DFT results

Within DFT-PBEsol, HfTi₂CN₂ (P3̄m1, no. 164) is found to have a formation energy of -1.59 eV per atom.

Within revTPSS, InAl₂P₂As (I4̄m2, no. 119) is found to have a formation energy of -0.39 eV per atom.

Within PW91, CdCuP (P63/mmc) (remark: doubtful: it includes the strain energy of another functional's geometry) is found to have a formation energy of 0.05 eV per atom.

Within DFT-r2SCAN, scheelite-type potassium pertechnetate is found to have a formation energy of -1.92 eV per atom. In the lab, it shows a formation enthalpy of -1022 kJ/mol (assessed cycle from measured solution and combustion enthalpies).